DFT results

Compound	Space group	Case	experiment	Method	Remark	Result
Bi2SbS2	C2/m	on the lattice of Bi2AsS2	-	DFT-LDA	-	DOS near EF (about ±0.2 eV) 0.066 states/eV per atom
Zr2Ti2Fe2As3	Imm2	-	-	DFT (PBEsol)	-	formation energy per atom -0.8 eV per atom
HfZr3Co4Pd4In4	P-43m	-	-	MACE-MPA-0 (machine-learned potential)	-	formation energy per atom -0.4 eV per atom
RuAgCu2	P2/m	in the NiAgCu2 lattice	-	DFT (PBEsol)	-	mean nearest-neighbor separation 2.591 Å; average distance from the Ru site to its 12 nearest neighbors 2.605 Å
ZrMoGaC	P3m1	-	-	r2SCAN+rVV10	-	formation energy per atom -0.5 eV per atom
MnPt14Sn	P4/mmm	-	-	DFT (PBEsol)	-	min. optical phonon freq. at Γ (imag. as negative) 68.82 cm^-1
CuBS2	P21	uniaxial [001] strain of +1.5%	CuBS2 (I-42d): optical gap 3.61 eV (at an unstated temperature, by diffuse reflectance, on a powder)	DD-RSH-CAM	-	calculated bandgap 2.6 eV
V3AlN2	P63/mmc	-	-	MS0	doubtful: it includes the strain energy of another functional's geometry	formation energy per atom -0.8 eV per atom
Pb2CdSnS4	P4mm	+0.5% isotropic strain within the (001) plane	-	DFT (PBEsol)	-	volume per atom 24 Å³ per atom
Ag2HgGeS2Te2	C2	-	-	DFT (PBEsol)	-	E − E(Fmm2 ordering) -4.538 meV/atom
TaTi6	I4/mmm	-	-	HISS	-	volume per atom 17 Å³ per atom
LiLa2RuO6	P21/c	+2.4% biaxial strain in the (001) plane, other dimensions held	-	r2SCAN meta-GGA	-	mean nearest-neighbor separation 2.074 Å; shortest center-to-vertex distance in the La coordination polyhedron 2.432 Å; distance from La to its farthest first-shell neighbor 2.761 Å
Pt8Al	I4/mmm	-3% uniaxial strain along [001], other dimensions held	-	SCAN	-	DOS near EF (about ±0.2 eV) 0.809 states/eV per atom
Cu2CoSn	F-43m	in the Au2CoSn lattice	-	r2SCAN meta-GGA	-	mean nearest-neighbor separation 2.839 Å; average distance from the Cu site to its 8 nearest neighbors 2.839 Å
NbInF3	Pm-3m	on the lattice of VInF3	-	DFT (PBEsol)	doubtful: a missing or small moment may come from starting with too little spin, or none	DOS near EF (about ±0.4 eV) 0.978 states/eV per atom
Sn3As4	P-43m	-	-	PBEsol+D3	-	reciprocal of the direction-averaged inverse hole effective mass 0.337 mₑ
InB2N3	P63/m	-	-	rVV10	-	calculated direct band gap 2.128 eV
CuP2MoSe6	C2	-	-	r2SCAN+rVV10	-	reciprocal of the direction-averaged inverse hole effective mass 0.898 mₑ; maximum site-projected spin moment 2.329 μB
MgY2FeO6	C2/m	at p = 6 GPa	-	HSE06 hybrid DFT	-	net magnetization 0.2 μ_B/atom
CdHg4S5	I-4	-	-	PET-OMAD-S (machine-learned potential)	-	min. optical phonon freq. at Γ (imag. as negative) 24.88 cm^-1
Ti2N2S	Cmc21	uniaxial [001] strain of +2%	-	SevenNet-l3i5 (machine-learned potential)	-	volume per atom 18 Å³ per atom
InGaTeS	Cm	Cm order with 50% unlike pairs	-	TASK	-	electron band mass 0.26 mₑ
Co3PtAl4	Pmmm	in the Ru3PtAl4 lattice	-	r2SCAN meta-GGA	-	calculated bandgap 0.0 eV
NbCo2Sb	Fm-3m	-	-	MACE-MPA-0 (machine-learned potential)	without LO-TO splitting	top zone-centre optical mode 168 cm^-1